Calculated properties

Formula & Symmetry & Case & Functional & Remark & Result & experimental value \\
\hline
tetragonal TiMoAl$_6$ & P4/mmm, No. 123 & +1% strain applied along the [001] axis & PBE & - & a-axis length 3.808 Å; c lattice constant 8.569 Å; density 4.086 g/cm³; mean nearest-neighbour distance 2.693 Å; minimum distance from Al to its nearest neighbors 2.693 Å; longest center-to-vertex distance in the Al coordination polyhedron 2.875 Å & - \\
cubic W$_3$Pd$_8$Ni$_{12}$Si$_6$ & Fm$\bar{3}$m, No. 225 & - & PBE & - & a-axis length 11.54 Å & - \\
B1 LiH & - & under biaxial strain of -2.4% in the (111) plane & PBE+D2 & - & E$_{strain}$ 4.047 meV atom⁻¹; mean in-plane normal stress in the tension-positive convention -3.979 GPa & - \\
monoclinic Pb$_2$LaNbO$_6$ & C2/m, No. 12 & under biaxial strain of -0.5% in the (010) plane & MACE-MPA-0 (machine-learned potential) & - & volume per atom 15.8 A^3/atom & - \\
α-Ta2C & P-3m1 & - & revPBE & - & volume per atom 14.1 A^3/atom & volume = 13.77 Å³/atom (293 K, diffraction) \\
2H-ScCuO$_2$ & P6$_3$/mmc, No. 194 & under biaxial strain of +1.6% in the (0001) plane & PET-OMat-S (machine-learned potential) & - & E$_{strain}$ 4.608 meV atom⁻¹; mean in-plane normal stress in the tension-positive convention 3.444 GPa & - \\
rhombohedral BaSr$_2$P$_2$O$_8$ & R$\bar{3}$m, No. 166 & under biaxial strain of +3% in the (0001) plane & RPBE & - & average electron effective mass 0.43 m0 & - \\
HgFeAl4Se8 & F-43m & +2.25% biaxial strain in the (001) plane, other dimensions held & PBEsol & - & largest atomic spin magnetic moment 3.281 μB; E$_{strain}$ 9.985 meV atom⁻¹; mean in-plane normal stress in the tension-positive convention 3.168 GPa & - \\
tetragonal CuZn$_2$GaS$_4$ & I$\bar{4}$2m, No. 121 & +1% strain applied along the [001] axis & PET-MAD-S 1.6+D3(BJ) (machine-learned potential) & - & volume per atom 18.8 A^3/atom & unstrained CuZn2GaS4 (I-42m): volume = 19.03 Å³/atom (299 K, diffraction) \\
CaMg2Sb2 & P-3m1 & +2.4% uniaxial strain along [1-100], other dimensions held & PBEsol & - & average electron effective mass 0.29 m0 & - \\
monoclinic Pb$_3$Ge$_5$ & Pm, No. 6 & - & PET-OMAD-S (machine-learned potential) & without LO-TO splitting & highest Γ-point phonon frequency 251 cm⁻¹ & - \\
rock-salt ZnO & Fm-3m & - & rigid-ion Morse (force field) & - & bulk modulus B$_0$ 191 GPa & bulk modulus = 202.5 GPa (powder, 300 K, high-pressure X-ray diffraction) \\
monoclinic NbAsP & Cm, No. 8 & -2.25% strain along the [010] axis, no transverse cell relaxation & SevenNet-0 (machine-learned potential) & - & E$_{strain}$ 3.482 meV atom⁻¹; uniaxial stress (tension positive) -2.840 GPa & - \\
trigonal Al$_3$P$_2$As & P3m1, No. 156 & sheared by +2.25% between the [11$\bar{2}$0] and [1$\bar{1}$00] axes & HSE06@PBE & - & calculated band-gap energy 1.89 eV & - \\
Ge2SbInTe5 & P3m1 & P3m1 order with 10% unlike pairs & rVV10 & - & density of states within about 0.4 eV of the Fermi energy 0.383 states/eV per atom; energy difference ΔE with respect to the P3m1 arrangement having 20% dissimilar-atom pairs 2.391 meV atom⁻¹ & - \\
orthorhombic W$_2$SnGeO$_8$ & Cmm2, No. 35 & - & TPSS & doubtful: the gap is so narrow that the bands may be crossed or inverted & calculated minimum direct energy gap 0.590 eV & - \\